DFT results

At the DD-RSH-CAM level, half-Heusler TiRhSb (space group F-43m) shows a calculated smallest valence-to-conduction band gap at the same k-point of 2.224 eV.
According to HSE06, Cs2Na2SeTe (space group P4mm) has a calculated smallest valence-to-conduction band gap at the same k-point of 2.899 eV.
According to HSE06+D3(BJ), AgH4WNS4 (space group I-4) has a calculated smallest valence-to-conduction band gap at the same k-point of 2.782 eV.
At the LDA level, beta-Cu2HgI4 (space group I-42m) (+1.5% uniaxial strain along [001]) shows a calculated smallest valence-to-conduction band gap at the same k-point of 0.560 eV. In the lab, Cu2HgI4 (I-42m) shows a band gap of 1.96 eV (film, optical measurement).